Computed values

Within rev-vdW-DF2, monoclinic samarium oxide is found to have a lattice parameter a of 14.225 Å, a cell parameter along the b axis of 3.615 Å, a lattice parameter c of 8.862 Å and a unit-cell angle β of 99.88 °. In the lab, Sm2O3 (C2/m) shows a = 14.16, b = 3.621, c = 8.84 Å (powder X-ray diffraction, on the paper's own axes). Within vdW-DF-cx, B11 AgZr (space group P4/nmm, tetragonal) is found to have a lattice parameter a of 3.452 Å and a lattice parameter c of 6.535 Å. In the lab, it shows a = 3.468, c = 6.603 Å (diffraction). β-tungsten oxide (W<sub>10</sub>O<sub>29</sub>) was studied in vdW-DF-cx, where its lattice parameter a equals 12.095 Å, its cell parameter along the b axis equals 3.791 Å, its lattice parameter c equals 23.704 Å and its unit-cell angle β equals 94.46 °. Measurements on it find a = 12.08, b = 3.782, c = 23.62 Å (polycrystal, powder X-ray diffraction, on the paper's own axes). Within DFT (PBEsol), B11 TiAg (space group P4/nmm) is found to have a lattice parameter a of 2.873 Å and a lattice parameter c of 8.043 Å. In the lab, it shows a = 2.903 Å. Nb<sub>2</sub>K<sub>4</sub>S<sub>11</sub> (space group Pca2<sub>1</sub>, orthorhombic) was studied in revTPSS, where its lattice parameter a equals 13.358 Å, its cell parameter along the b axis equals 7.552 Å and its lattice parameter c equals 18.201 Å. Measurements on Nb2K4S11 (Pca21) find a = 13.107, b = 7.471, c = 17.966 Å (293 K, diffraction, on the paper's own axes). Within r2SCAN+D3, A15 IrV<sub>3</sub> is found to have a lattice parameter a of 4.732 Å. As measured, IrV3 (Pm-3n) has a = 4.786 Å (diffraction). Within HSEsol, β-cadmium diphosphide is found to have a lattice parameter a of 5.266 Å and a lattice parameter c of 19.669 Å. When it is measured, a = 5.29, c = 19.74 Å (tetragonal, ZnP2 type). Within revPBE+D3, rock-salt AgF (space group Fm-3m) is found to have a lattice parameter a of 4.992 Å. In the lab, it shows a = 4.92 Å (cF8). lead sesquioxide (space group P2<sub>1</sub>/c, monoclinic) was studied in vdW-DF-cx, where its lattice parameter a equals 7.575 Å, its cell parameter along the b axis equals 5.685 Å, its lattice parameter c equals 7.823 Å and its unit-cell angle β equals 112.96 °. Within optB86b-vdW, NbCuCs<sub>2</sub>Se<sub>4</sub> (space group Fddd, orthorhombic) is found to have a lattice parameter a of 5.786 Å, a cell parameter along the b axis of 14.404 Å and a lattice parameter c of 25.184 Å. Experimentally, it has a = 5.804, b = 14.486, c = 25.418 Å (293 K, X-ray diffraction, on the paper's own axes). Within LAK, gadolinium orthoferrite perovskite is found to have a lattice parameter a of 5.669 Å, a cell parameter along the b axis of 7.731 Å and a lattice parameter c of 5.390 Å. When it is measured, a = 5.578 Å (powder XRD, on the paper's own axes). vanadium(III) oxychloride (space group Pmmn, orthorhombic) was studied in PBE+U, where its lattice parameter a equals 3.344 Å, its cell parameter along the b axis equals 3.804 Å and its lattice parameter c equals 9.040 Å. In experiments on it, a = 3.295 Å (powder X-ray Rietveld refinement, on the paper's own axes).